Calculated properties

- (110) vanadium metal surface (Im$\bar{3}$m, #229), thickness t = 6.3 Å: GGA-PBE electronic density of states near the Fermi level (within about 0.2 eV) 1.572 states/eV per atom
- MnS (Fm-3m), (110) surface, 8.5 Å film: GGA-PBEsol (remark: doubtful: it includes the strain energy of another functional's geometry) surface energy σ 0.92 J/m²
- As4 Au3 Pt1 Sr4 (P6$_3$/mmc, #194): MACE-MPA-0 (machine-learned potential) formation energy per atom -0.95 eV per atom
- Mo2S3Se (C2/m): PBE+D3(BJ) cell volume per atom 17.9 A^3/atom
- (11$\bar{2}$0) Ag1 Cl2 Cu1 surface (P3m1, #156), thickness t = 3.9 Å: GGA-PBE surface energy σ 0.03 J/m²
- AuAlAsBr (Cc), Si substituting for Al, 1 in 8: HSE03 (remark: doubtful) calculated largest eigenvalue gap in the neighborhood of the Fermi level 0.861 eV
- CaV2O6 (C2/m), neutral H interstitial, 27-atom cell: GGA-PBEsol greatest distance moved by any host atom 0.261 angstrom
- Cd3 S4 Zn1 (P3m1, #156), Sb$_{Zn}$, ε$_{biaxial}$ = -2.4%, strain plane (0001) in the ordered-cell basis, doping level 1/4: GGA-PBE (remark: doubtful: the moment doesn't fit the electron count, so bands are partly filled on this k-mesh) calculated largest eigenvalue gap in the neighborhood of the Fermi level 0.612 eV, calculated energy separation between the highest filled and lowest empty states 0.000 eV
- matlockite (PbFCl), (100) facet, thickness t = 8.1 Å: HSE06 hybrid DFT E$_{vac}$ − E$_{VBM}$ 7.42 eV
- (001) Be2 Na2 O3 surface (P2$_1$/c, #14), thickness t = 12.3 Å: PBEsol+D3(BJ) E$_{vac}$ − E$_{VBM}$ 4.65 eV
- As2 Cl2 Sc1 V1 (Pm, #6), nanosheet, 2 monolayers: r2SCAN+rVV10 (remark: doubtful) workfunction 5.01 eV
- RhSi (P21/c), (010) surface, 6.9 Å film: RPBE (remark: doubtful: it includes the strain energy of another functional's geometry) surface energy σ 1.59 J/m²
- In2GaP3 (P3m1), Ge substituting for In (site 2 of 2), 1 in 8: GGA-PBE lattice parameter along the a axis 4.106 angstrom, cell length c 10.00 angstrom, average distance from the dopant site to its 4 nearest neighbors 2.430 angstrom, relative change in volume per atom -0.684 %
- (11$\bar{2}$0) Ba1 C1 Cl1 Hf1 surface (R3m, #160), thickness t = 5.4 Å: GGA-PBE mean nearest-neighbour distance 2.355 angstrom, slab thickness between the outermost nuclei 5.970 angstrom, shortest interatomic contact 2.061 angstrom
- Cr1 Ge1 Te3 (R$\bar{3}$, #148), nanosheet, number of layers: 1: DFT-LDA electron affinity 4.89 eV
- Si5 Sn3 (P$\bar{4}$3m, #215): GGA-PBEsol incompressibility 68 GPa
- tetragonal germanium oxide, V$_{Ge}^{×}$, supercell of 24 atoms: DFT-LDA (remark: doubtful: the moment doesn't fit the electron count, so bands are partly filled on this k-mesh) calculated largest eigenvalue gap in the neighborhood of the Fermi level 1.834 eV, calculated energy separation between the highest filled and lowest empty states 0.000 eV [experimental value: undoped GeO2 (rutile, P42/mnm): band gap = 4.68 eV (10 K, optical absorption)]
- N1 Nb1 Ta1 (P31m, #157): vdW-DF-C09 electronic density of states near the Fermi level (within about 0.4 eV) 0.404 states/eV per atom
- ruthenium metal, (10$\bar{1}$0) thin film, film thickness ~12 Å: DFT-LDA electronic density of states near the Fermi level (within about 0.2 eV) 1.140 states/eV per atom
- YInGa2Al4O12 (R3): SevenNet-0 (machine-learned potential) aggregate shear-wave velocity V$_S$ 3.500 km/s, Debye temperature (elastic) 536.9 K
- HfZr5N6 (C2/m): GGA-PBEsol electronic density of states near the Fermi level (within about 0.4 eV) 0.315 states/eV per atom
- alpha-zinc aluminum sulfide, O$_{i}^{×}$, 28-site supercell, all Δμ = 0 relative to the elemental phases: r2SCAN+D3(BJ) (remark: doubtful: it includes the strain energy of another functional's geometry) formation energy E$_f$ -0.52 eV
- As3 Ga1 In2 (Cm, #8), V$_{As}^{×}$ (next to 1 Ga and 3 In), supercell of 30 atoms: PBE+D3(BJ) calculated largest eigenvalue gap in the neighborhood of the Fermi level 0.420 eV, calculated energy separation between the highest filled and lowest empty states 0.000 eV
- (0001) Cu3 In1 O2 surface (R$\bar{3}$m, #166), thickness t = 6.5 Å: WC E$_{vac}$ − E$_{VBM}$ 4.78 eV
- Ba1 O6 Sr1 Ta2 (P4/mmm, #123), N$_{O}$ (site 1 of 3), 16.7% N doping: GGA-PBE (remark: doubtful) electronic density of states near the Fermi level (within about 0.4 eV) 0.193 states/eV per atom
- (001) Au1 Hf2 surface (I4/mmm, #139), thickness t = 11.5 Å: GGA-PBEsol workfunction 4.12 eV
- Al1 In1 Lu1 O6 Sc1 (R3, #146): GGA-PBEsol (remark: doubtful) reciprocal of the direction-averaged inverse hole effective mass 1.971 mₑ
- As1 In3 Sb2 (P3m1, #156), V$_{Sb}^{×}$ (site 1 of 2), 24-site supercell, all Δμ = 0 relative to the elemental phases: PET-OMat-S (machine-learned potential) formation energy E$_f$ 1.90 eV
- (110) Ge2 Si1 Sn1 surface (I$\bar{4}$2d, #122), 4.1-Å-thick slab passivated with hydrogen: HSE06@PBE calculated E$_{gap}$ 2.54 eV
- (11$\bar{2}$0) WC-type niobium mononitride surface, thickness t = 8.8 Å: optB88-vdW electronic density of states near the Fermi level (within about 0.2 eV) 0.571 states/eV per atom
- (001) As1 Cd1 surface (Pbca, #61), thickness t = 8.0 Å: rev-vdW-DF2 electron affinity 4.09 eV
- LiNbO3-type magnesium metasilicate, F$_{O}$, 1/24 substitution: SevenNet-0 (machine-learned potential) ΔE$_{sub}$ 1.18 eV